indium(I) bromide (Cmcm), +2% uniaxial strain along [100] by DFT-PBE → calculated bandgap 0.97 eV; vs expt.: InBr (Cmcm): band gap 2.13 eV (an indirect exciton gap, at 2 K, by wavelength-modulated absorption, on a single crystal)
intermetallic Al<sub>2</sub>Cu (I4/mmm), -1% uniaxial strain along [100] by DFT-PBEsol → lattice parameter c 11.25 Å, volumetric mass density 4.576 g/cm3, mean NN distance 2.606 Å, shortest Al–X distance (X in the first shell) 2.606 Å, distance from Al to its farthest first-shell neighbor 2.908 Å, average strain perpendicular to the loading direction 0.285 %; vs expt.: unstrained Al2Cu (θ, I4/mcm): density 4.36 g/cm³; unstrained Al2Cu (θ′ (tetragonal, metastable), I4/mmm): c = 5.8 Å
CoNi3Ge2Si2 (Pm), +1.5% uniaxial strain along [001] by DFT (r2SCAN) → calculated bandgap 0.00 eV
MoSi2-type Ti<sub>2</sub>Pd by rev-vdW-DF2 → cell volume per atom 15.8 Å³/atom; vs expt.: volume 16.00 Å³/atom (diffraction)